First-principles data

Crystal & Symmetry & System & Method & Remark & Result & measured \\
\hline
BeCd4Te5 & R3m, no. 160 & -1% uniaxial strain along [0001] & GGA-PBEsol & without LO-TO splitting & maximum zone-center phonon frequency (no LO-TO splitting) 466 cm-1 & - \\
SrRuCuSi2 & I-4m2 & - & PET-OMat-S (machine-learned potential) & - & incompressibility 78 GPa & - \\
BeMgS4Zn2 & P3m1, no. 156 & - & SevenNet-0 (machine-learned potential) & - & Hill-averaged shear modulus G_H 26.74 GPa; polycrystalline Young's modulus (Hill) 70.79 GPa; elastic stiffness coefficient c11 103.4 GPa; elastic stiffness coefficient c12 51.18 GPa; elastic stiffness coefficient c13 41.01 GPa; elastic stiffness coefficient c33 128.9 GPa & - \\
GeKP & P3m1, no. 156 & - & WC & doubtful & effective mass of electrons 0.13 m_0 & - \\
Br6CsLiRbRh & P3m1, no. 156 & +3% biaxial strain in the (11-20) plane & HSE & - & calculated band gap 2.88 eV & - \\
Ba2O9V3 & P2_1, no. 4 & +2.25% uniaxial strain along [001], other dimensions held & r2SCAN+D3(BJ)-ATM & - & net magnetization 0.07 Bohr magnetons per atom & - \\
Au2CuLa3Mg3Zn3 & Imm2, no. 44 & - & PET-OMat-S (machine-learned potential) & - & Hill-averaged shear modulus G_H 13.62 GPa; polycrystalline Young's modulus (Hill) 37.95 GPa; highest Gamma-point phonon wavenumber of the calculated cell 184.8 cm-1; mixing energy relative to MgLaCuZn and MgLaAuZn in the F-43m structure -0.100 meV/atom; Voigt-Reuss-Hill Poisson ratio ν_VRH 0.394; v_L (polycrystal) 3.303 km s⁻¹ & - \\
YSbO4 & P21/c & - & r²SCAN & - & hole eff. mass (directional harmonic avg.) 2.564 m_0 & - \\
CoNiCu & Imm2 & - & MACE-MPA-0 (machine-learned potential) & without LO-TO splitting & maximum zone-center phonon frequency (no LO-TO splitting) 234 cm-1 & - \\
indium monosulfide & Pnnm, no. 58 & +0.5% biaxial strain in the (001) plane & r²SCAN & - & softest optical mode frequency at q = 0 (negative if unstable) 41.97 cm-1; mean electronic dielectric constant ε_∞ 7.796; directionally averaged long-wavelength refractive index 2.792 & - \\
Al4LaRhSi2 & P4/mmm, no. 123 & - & LDA & - & atomic volume 17.5 Å^3/atom & - \\
BaPt2 & Fd-3m & - & OFR2 & - & mean density of states in a window of roughly ±0.2 eV centred on E_F 0.548 states/eV per atom & - \\
AsAuSr & P6_3/mmc, no. 194 & - & HSE & - & atomic volume 24.9 Å^3/atom & - \\
InAl5AsSb5 & P3m1 & - & HSE & - & a 4.357 Å; lattice constant c 21.29 Å; ρ 4.428 g/cc; average nearest-neighbor distance 2.633 Å; shortest bond length from Al to its first coordination sphere 2.457 Å; first-shell Al bond distance (max.) 2.671 Å & - \\
Rh4Co & I4/m & - & r2SCAN+rVV10 & - & mean density of states in a window of roughly ±0.2 eV centred on E_F 1.213 states/eV per atom; spin polarization near the Fermi level -1.65 %; highest spin magnetic moment among all atomic sites 2.227 Bohr magnetons & - \\
Hg3S5SeZn3 & P3m1, no. 156 & on the lattice of Cd3Zn3S5Se & LDA & - & calculated min. direct gap 0.149 eV & - \\
ordered Ga0.25Al0.75P0.75Sb0.25 & Cm, no. 8 & at 1 GPa & MN12-SX & - & calculated band gap 1.05 eV & - \\
Cu2GaTi & P4/mmm, no. 123 & - & rev-vdW-DF2 & - & atomic volume 13.9 Å^3/atom & - \\
anticotunnite lithia & - & +0.5% uniaxial strain along [010] & r²SCAN & - & softest optical mode frequency at q = 0 (negative if unstable) 158.0 cm-1; mean electronic dielectric constant ε_∞ 2.867; directionally averaged long-wavelength refractive index 1.693 & unstrained Li2O (Fm-3m): electronic permittivity 2.68 (infrared reflectivity), refractive index 1.644 (at 589.3 nm, 293 K) \\
AgAuCs2Te2 & P-6m2, no. 187 & -1% uniaxial strain along [0001] & r²SCAN & - & a 4.803 Å; lattice constant c 11.13 Å; ρ 6.168 g/cc; average nearest-neighbor distance 3.157 Å; shortest bond length from Te to its first coordination sphere 2.773 Å; first-shell Te bond distance (max.) 2.773 Å & - \\
ordered Zn0.5Hg0.5Se & P3m1, no. 156 & - & HSE & - & softest optical mode frequency at q = 0 (negative if unstable) 21.62 cm-1 & - \\
AgAl2Ga4HgY2 & C222, no. 21 & - & WC & doubtful: it includes the strain energy of another functional's geometry & mixing energy relative to YAgGa2Al and YHgGa2Al in the I-4m2 structure -8.703 meV/atom & - \\
orthorhombic platinum silicide & Pnma, no. 62 & +2.25% shear strain between [010] and [100] & r²SCAN & - & mean density of states in a window of roughly ±0.2 eV centred on E_F 0.228 states/eV per atom; strain energy 1.275 meV/atom; shear stress 1.195 GPa & - \\
SeSnTe & P-3m1, no. 164 & +3% biaxial strain in the (0001) plane, other dimensions held & LDA & doubtful: it relaxed to a cell whose proportions differ from the given one's by over 8% & softest optical mode frequency at q = 0 (negative if unstable) 13.73 cm-1 & - \\